Computed values

rock-salt scandium arsenide (Fm-3m, cubic), P = 4 GPa by DFT-r2SCAN => volume 19.7 Å³/atom; vs experiment: ScAs (Fm-3m) at ambient pressure: volume 20.39 Å³/atom (diffraction)
titanium tin carbide MAX phase by DFT-r2SCAN => volume 14.9 Å³/atom
LiBi (P4/mmm, tetragonal) by PET-OMAD-S (machine-learned potential) => volume 23.1 Å³/atom
Heusler HfNi2Al by r2SCAN+rVV10 => volume 13.6 Å³/atom